How well do first-principles methods describe Cs2Pd3US6 (Fmmm)?

Volume. Measurements give 25.98 Å³/atom (100 K, diffraction). Calculations give 26.09 Å³/atom with r²SCAN+rVV10.